Formula; Space group; Case; lab value; Theory; Remark; Result
Sc3SiN; P4/mbm; -; -; PBEsol; -; "density of states within about 0.4 eV of the Fermi energy 0.664 states/eV per atom; isotropic shear modulus μ (Hill approximation) 77.97 GPa; isotropic Young's modulus in the Voigt–Reuss–Hill (VRH) scheme 194.0 GPa; C11 233.5 GPa; C12 76.56 GPa; C13 74.93 GPa"
hexagonal aluminum platinum gallium germanide Al₄Pt₂GaGe; P6̄m2; -; -; SevenNet-l3i5 (machine-learned potential); -; volume 16.7 Å³/atom
orthorhombic ordered Rb₀.₅K₀.₅Sr₀.₅Ca₀.₅Sb; Pmm2; -; -; r2SCAN; -; "mass density 3.217 g/cm^3; mean nearest-neighbor separation 3.361 Å; mean nearest-neighbour (NN) distance of calcium for a coordination number of 4 3.242 Å; mean nearest-neighbour (NN) distance of strontium for a coordination number of 4 3.242 Å"
rhombohedral magnesium yttrium nitride Mg₂YN; R3̄m; -; -; HSE06; -; "density of states within about 0.2 eV of the Fermi energy 0.305 states/eV per atom; ⟨vF⟩ 3.732 10⁵ m/s; isotropic shear modulus μ (Hill approximation) 23.64 GPa; isotropic Young's modulus in the Voigt–Reuss–Hill (VRH) scheme 62.19 GPa; C11 138.3 GPa; C12 44.50 GPa"
tetragonal ordered SrS₀.₂₅Se₀.₇₅; P4/mmm; -; -; TM; doubtful; conduction-band effective mass 0.39 mₑ
rhombohedral ordered KBa₀.₅Sr₀.₅I₃; R3; -; -; MACE-MPA-0 (machine-learned potential); -; heat of formation -1.79 eV atom⁻¹
trigonal ordered HfS₀.₆SeTe₀.₄; P3m1; biaxially strained by +1.5% in the (0001) plane; -; vdW-DF-C09; -; density of states within about 0.4 eV of the Fermi energy 0.206 states/eV per atom
InSnGaF6; P3; -; -; HSE06; -; "calculated smallest direct gap 4.046 eV; hole effective mass (harmonic mean over directions) 2.314 mₑ"
rhombohedral zinc silicide Zn₂Si; R3̄m; -; -; HSE06; -; lowest zone-centre optic mode frequency (negative when imaginary) 19.78 cm⁻¹
rock-salt indium monotelluride; -; shear strain of +4.5% between the [001] and [110] directions; -; r2SCAN; -; lowest zone-centre optic mode frequency (negative when imaginary) 78.49 cm⁻¹
SnSi3; P-4m2; +3% uniaxial strain along [100], other dimensions held; -; revM11; -; calculated smallest direct gap 4.583 eV
MoPtNi2; I-4m2; -; -; PBEsol; -; bulk modulus 276 GPa
trigonal titanium nitride Ti₆N; P3̄1m; biaxially strained by +1% in the (0001) plane; -; GFN1-xTB (tight binding); -; lowest zone-centre optic mode frequency (negative when imaginary) 166.2 cm⁻¹
orthorhombic Mg-Ti-Zn-Ga compound MgTiZnGa; Pmmm; -; -; HSE06; -; heat of formation -0.26 eV atom⁻¹
Ca3Zn; Pm-3m; on the lattice of Ca3Mg; -; HSE06; without LO-TO splitting; ω_max(Γ) 188 cm⁻¹
triclinic ordered In₂STe₁.₅Se₀.₅; P1; -; -; HSE06; -; volume 33.2 Å³/atom
orthorhombic ordered Ba₁.₅Sr₀.₅Zn₀.₅Cd₀.₅; Amm2; -; -; PET-MAD-S 1.6 (machine-learned potential); -; bulk modulus 15 GPa
orthorhombic Ti-Sn compound Ti₃Sn; Cmcm; -; -; PBEsol; -; density of states within about 0.2 eV of the Fermi energy 0.952 states/eV per atom
orthorhombic PbCdSn₂TeSe₃; Pmmm; -; -; HSE06; -; volume 27.8 Å³/atom
trigonal cobalt cadmium germanide Co₂CdGe₂; P3̄m1; -; -; PBEsol; -; "density of states within about 0.2 eV of the Fermi energy 0.814 states/eV per atom; isotropic shear modulus μ (Hill approximation) 37.93 GPa; isotropic Young's modulus in the Voigt–Reuss–Hill (VRH) scheme 103.8 GPa; C11 159.6 GPa; C12 85.82 GPa; C13 109.0 GPa"
Ta3Ru; Immm; -; -; r2SCAN; -; "mass density 15.94 g/cm^3; mean nearest-neighbor separation 2.769 Å; cell parameter a 3.197 Å; b 4.538 Å; c-axis length 9.244 Å; mean distance between the Ta site and its first-shell neighbors 2.948 Å"
Hg4SnSe5; I4/mmm; -; -; PBEsol; -; volume 23.3 Å³/atom
tetragonal W-Mo-Al compound W₄MoAl; P4/mmm; -; -; PBEsol+DMFT; -; calculated electronic band gap 0.00 eV
AgCuSn; Imm2; -; -; PET-OMat-S (machine-learned potential); -; "isotropic shear modulus μ (Hill approximation) 13.84 GPa; isotropic Young's modulus in the Voigt–Reuss–Hill (VRH) scheme 39.17 GPa; VRH Poisson's ratio 0.415; polycrystalline P-wave velocity 3.281 km/s; transverse wave speed cT in a polycrystalline solid 1.252 km/s; Debye characteristic temperature from elastic data 160.8 K"
tetragonal W-Cu-Ni compound WCu₂Ni; I4/mmm; -; -; HSE06; -; lowest zone-centre optic mode frequency (negative when imaginary) 135.0 cm⁻¹
tetragonal W-Ni-Zn compound WNi₃Zn₂; P4/mmm; -; -; r2SCAN+rVV10; -; volume 11.9 Å³/atom
tetragonal rubidium sodium sulfide RbNaS; P4/nmm; -; -; PBEsol; -; "lowest zone-centre optic mode frequency (negative when imaginary) 65.27 cm⁻¹; Tr(κL)/3 at 300 K 1.507 W/m·K; lattice thermal conductivity κ⊥ (normal to c) at 300 K 1.627 W/m·K; phonon thermal conductivity along the c-axis at 300 K 1.268 W/m·K; directionally averaged lattice thermal conductivity at 300 K without isotope scattering 1.511 W/m·K"
orthorhombic MgAl₂O₄ (magnesium aluminum oxide); Cmcm; +2.25% [100] uniaxial strain; "MgAl2O4 (Cmcm): a = 2.798, b = 9.253, c = 9.446 Å (single crystal, single-crystal X-ray diffraction, on the paper's own axes); unstrained MgAl2O4 (spinel, Fd-3m): density = 3.6 g/cm³ (296 K)"; r2SCAN; -; "cell parameter a 2.838 Å; b 9.163 Å; c-axis length 9.330 Å; mass density 3.895 g/cm^3; mean nearest-neighbor separation 1.907 Å; shortest center-to-vertex distance in the O coordination polyhedron 1.834 Å"
Hg3ZnS3Te; Pm; on the lattice of Cd3ZnS3Te; -; HISS; -; calculated smallest direct gap 0.975 eV
tetragonal Cr-Li compound CrLi₈; I4/mmm; -; -; HSE06; -; calculated electronic band gap 0.00 eV
trigonal yttrium nitride Y₂N; P3̄m1; -; -; SevenNet-l3i5 (machine-learned potential); -; heat of formation -1.10 eV atom⁻¹
Ba4SSe3; Cmmm; -; -; PBEsol; -; volume 34.2 Å³/atom